Calculated properties

We ran r²SCAN on trüstedtite (trinickel tetraselenide) (+1.5% (001) biaxial strain) and found that its ρ is 6.587 g/cm³, its mean NN distance is 2.332 Å, its shortest center-to-vertex distance in the Se coordination polyhedron is 2.307 Å, its longest Se bond length in the first coordination shell is 2.421 Å and its (001) out-of-plane strain is -1.492 %. When unstrained Ni3Se4 (trüstedite, Fd-3m) is measured, the density is 6.62 g/cm³ (calculated from X-ray cell).
We ran r2SCAN+rVV10 on rutile vanadium dioxide and found that its electronic density of states near the Fermi level (within about 0.2 eV) is 0.456 states/eV per atom, its spin polarisation of the electronic states near the Fermi level is 100 % and its maximum spin magnetic moment on a single atom is 1.117 μB.
We ran PBEsol on Li4Cu3 (No. 139) (remark: without LO-TO splitting) and found that its highest-frequency Γ mode without LO–TO splitting is 365 cm-1.
We ran LDA on Nb2Co3Al (P4/mmm) (+4.5% biaxial strain in the (110) plane) and found that its electronic density of states near the Fermi level (within about 0.2 eV) is 0.935 states/eV per atom.
We ran PBEsol on D03 trimanganese silicide (uniaxial strain ∥ [111]: +0.5%) (remark: doubtful) and found that its volume per atom is 10.8 A^3/atom. When unstrained Mn3Si (Fm-3m) is measured, the volume is 11.71 Å³/atom (diffraction).
When BaAgCuBi2 (No. 129) is calculated with LDA, the ΔEf is -0.39 eV per atom.
We ran HSE06 on MnGa2Al6 (P-62m) (-1% uniaxial strain along [0001]) and found that its theoretical VBM–CBM gap is 0.00 eV.
When Heusler FeCo2Ge (No. 225) is calculated with mBEEF, the electronic density of states near the Fermi level (within about 0.2 eV) is 0.171 states/eV per atom, the avg. Fermi velocity vF is 8.893 10⁵ m/s, the spin polarisation of the electronic states near the Fermi level is 76.70 % and the maximum spin magnetic moment on a single atom is 3.083 μB.